DFT results

We ran r2SCAN+D3(BJ) on Cu2TeBr6 in R-3, no. 148 and found that its unit cell dimension a is 6.774 Å and its unit-cell parameter c is 19.01 Å. When Zn at the Al position in TiMo5Al2 in P-4m2, no. 115 (with 25% zinc) is calculated with r2SCAN, the unit cell dimension a is 4.969 Å, the unit-cell parameter c is 4.925 Å, the average distance from the dopant site to its 12 nearest neighbors is 2.765 Å and the atomic volume change ΔΩ/Ω0 is -0.332 %. We ran HSE06 on MgPbSSe in C2/m, no. 12 and found that its unit cell dimension a is 13.66 Å, its b-axis length is 4.004 Å, its unit-cell parameter c is 6.906 Å, its density is 6.106 g/cm^3, its mean nearest-neighbor separation is 2.757 Å and its average distance from S to its 6 nearest neighbors is 2.841 Å. We ran r2SCAN on W at the Ti position in TiNb2TaC4 in P4/mmm, no. 123 (with 12.5% tungsten) and found that its unit cell dimension a is 4.440 Å, its unit-cell parameter c is 4.448 Å, its average distance from the dopant site to its 6 nearest neighbors is 2.228 Å and its atomic volume change ΔΩ/Ω0 is 0.048 %. When Cu2GeTe3 in Cm is calculated with PBEsol, the unit cell dimension a is 7.247 Å, the b-axis length is 12.56 Å and the unit-cell parameter c is 4.274 Å. We ran PBEsol on Lu substituting for Ba in rhombohedral BaBiO3 in R-3 (1 in 6) and found that its unit cell dimension a is 6.103 Å, its unit-cell parameter c is 15.18 Å, its average distance from the dopant site to its 3 nearest neighbors is 2.188 Å and its atomic volume change ΔΩ/Ω0 is -0.303 %. We ran r2SCAN on a sheet of Ta2Te3 and found that its unit cell dimension a is 3.571 Å, its b-axis length is 10.34 Å and its geometric thickness (center to center of the outermost atoms) is 4.093 Å. When W at the Hf position in HfRuGa5 in P4/mmm, no. 123 (site fraction 1/4) is calculated with r2SCAN, the unit cell dimension a is 4.232 Å, the unit-cell parameter c is 6.505 Å, the average distance from the dopant site to its 14 nearest neighbors is 2.973 Å and the atomic volume change ΔΩ/Ω0 is -0.346 %. We ran r2SCAN on Ga substituting for In in Hf3Rh2In3 in P31m (1 in 18) and found that its unit cell dimension a is 7.408 Å, its unit-cell parameter c is 3.278 Å, its average distance from the dopant site to its 12 nearest neighbors is 3.050 Å and its atomic volume change ΔΩ/Ω0 is -0.524 %. As measured, MnSb2O6 (P-31m) has a = 5.207, c = 4.663 Å (298 K, diffraction). When PbSb2O6-type MnSb2O6 is calculated with r2SCAN, the unit cell dimension a is 5.216 Å, the unit-cell parameter c is 4.639 Å, the density is 5.992 g/cm^3, the mean nearest-neighbor separation is 2.022 Å and the shortest interatomic contact is 1.994 Å. When W substituting for Si in orthorhombic SiSe2 in Ibam (1 in 16) is calculated with r2SCAN+D3(BJ), the unit cell dimension a is 5.883 Å, the b-axis length is 9.784 Å, the unit-cell parameter c is 5.882 Å, the average distance from the dopant site to its 4 nearest neighbors is 2.377 Å and the atomic volume change ΔΩ/Ω0 is 0.606 %. We ran r2SCAN on Mg2Pd3Sb in C2/m, no. 12 and found that its unit cell dimension a is 7.866 Å, its b-axis length is 4.562 Å, its unit-cell parameter c is 5.538 Å, its density is 8.184 g/cm^3, its mean nearest-neighbor separation is 2.737 Å and its average distance from Sb to its 8 nearest neighbors is 2.784 Å. We ran r2SCAN on Si substituting for Ge in Mn2PtGe in P4/mmm (1 in 8) and found that its unit cell dimension a is 3.918 Å, its unit-cell parameter c is 3.858 Å, its average distance from the dopant site to its 12 nearest neighbors is 2.725 Å and its atomic volume change ΔΩ/Ω0 is -0.879 %. When CaMgSc2Zn4 in R-3m, no. 166 is calculated with r2SCAN, the unit cell dimension a is 4.751 Å and the unit-cell parameter c is 23.74 Å. We ran r2SCAN on Si at the Al position (4-fold site) in Y2Cu4GaAl3 in C222, no. 21 (site fraction 1/9) and found that its unit cell dimension a is 5.787 Å, its b-axis length is 5.833 Å, its unit-cell parameter c is 10.00 Å, its average distance from the dopant site to its 4 nearest neighbors is 2.375 Å and its atomic volume change ΔΩ/Ω0 is -0.729 %. When Te at the Sb position (next to 1 Al and 3 Ga) in Ga5Al3As6Sb2 in Pm, no. 6 (site fraction 1/4) is calculated with r2SCAN, the unit cell dimension a is 8.228 Å, the b-axis length is 4.121 Å, the unit-cell parameter c is 12.26 Å, the average distance from the dopant site to its 4 nearest neighbors is 2.715 Å and the atomic volume change ΔΩ/Ω0 is 1.002 %. We ran r2SCAN on ordered Cd0.25Hg0.75Te in P-4m2, no. 115 and found that its unit cell dimension a is 4.652 Å and its unit-cell parameter c is 13.11 Å. When Cd at the vanadium position in NbVO5 in Pnma, no. 62 (site fraction 1/4) is calculated with r2SCAN, the unit cell dimension a is 12.23 Å, the b-axis length is 5.595 Å, the unit-cell parameter c is 7.041 Å, the average distance from the dopant site to its 4 nearest neighbors is 2.134 Å and the atomic volume change ΔΩ/Ω0 is 3.958 %. When Ca5Ir3O12 (P-62m) is measured, a = 9.421, c = 3.194 Å (hexagonal spin-chain, single crystal, single-crystal X-ray diffraction). When Ca5Ir3O12 in P-62m, no. 189 is calculated with PBEsol, the unit cell dimension a is 9.312 Å and the unit-cell parameter c is 3.190 Å. As measured, CaRh2P2 (I4/mmm) has a = 4.018, c = 9.655 Å (ThCr2Si2-type collapsed tetragonal, single crystal, X-ray diffraction). When CaRh2P2 in I4/mmm, no. 139 is calculated with r2SCAN, the unit cell dimension a is 4.014 Å and the unit-cell parameter c is 9.671 Å. We ran r2SCAN on La2AgCu in P4/mmm, no. 123 and found that its unit cell dimension a is 3.734 Å, its unit-cell parameter c is 7.428 Å, its density is 7.202 g/cm^3, its mean nearest-neighbor separation is 3.191 Å and its shortest interatomic contact is 3.153 Å. When Hf2Ti7MnNb2N12 in I4mm, no. 107 (dopant pair: middle) is calculated with r2SCAN, the unit cell dimension a is 6.128 Å, the unit-cell parameter c is 26.03 Å and the minimum Mn–Mn separation is 4.333 Å. When MgCd6Te7 in R3m, no. 160 is calculated with r2SCAN, the unit cell dimension a is 4.629 Å and the unit-cell parameter c is 79.29 Å. When Te at the P position (site 4 of 4) in B3P2Sb in P3m1, no. 156 (site fraction 1/16) is calculated with r2SCAN, the unit cell dimension a is 3.415 Å, the unit-cell parameter c is 16.64 Å, the average distance from the dopant site to its 4 nearest neighbors is 2.254 Å and the atomic volume change ΔΩ/Ω0 is 1.819 %. When Ba at the K position in K2CuNiF6 in I4/mmm, no. 139 (site fraction 1/6) is calculated with PBEsol, the unit cell dimension a is 5.684 Å, the unit-cell parameter c is 8.123 Å, the average distance from the dopant site to its 12 nearest neighbors is 2.802 Å and the atomic volume change ΔΩ/Ω0 is 3.247 %. We ran r2SCAN on As at the Te position in Pb7S6Te in R-3m, no. 166 (site fraction 1/4) and found that its unit cell dimension a is 4.269 Å, its unit-cell parameter c is 72.96 Å, its average distance from the dopant site to its 6 nearest neighbors is 2.999 Å and its atomic volume change ΔΩ/Ω0 is -1.074 %. We ran r2SCAN+rVV10 on NbW2MoTe8 in P3m1, no. 156 and found that its unit cell dimension a is 3.575 Å and its unit-cell parameter c is 28.27 Å. We ran HSE06 on S at the O position in BaMoO4 in I41/amd, no. 141 (site fraction 1/32) and found that its unit cell dimension a is 8.093 Å, its unit-cell parameter c is 7.155 Å, its average distance from the dopant site to its nearest neighbor is 2.174 Å and its atomic volume change ΔΩ/Ω0 is 1.887 %. Experiment gives HoSF (P4/nmm) a = 3.76, c = 6.79 Å (α (PbFCl type), X-ray powder diffraction) and a density of 7.46 g/cm³ (tetragonal PbFCl type, X-ray density). We ran PBEsol on PbFCl-type HoSF and found that its unit cell dimension a is 3.737 Å, its unit-cell parameter c is 6.740 Å, its density is 7.623 g/cm^3, its mean nearest-neighbor separation is 2.539 Å and its shortest interatomic contact is 2.417 Å. We ran r2SCAN on P at the C position in MgTi2C in R3m, no. 160 (site fraction 1/7) and found that its unit cell dimension a is 3.146 Å, its unit-cell parameter c is 22.36 Å, its average distance from the dopant site to its 6 nearest neighbors is 2.323 Å and its atomic volume change ΔΩ/Ω0 is 3.269 %. When ordered CdS0.625Te0.375 in Cm, no. 8 is calculated with HSE06, the unit cell dimension a is 28.51 Å, the b-axis length is 4.339 Å and the unit-cell parameter c is 7.505 Å. We ran r2SCAN on Ni2AlO4 in I41/amd and found that its unit cell dimension a is 5.722 Å and its unit-cell parameter c is 8.089 Å.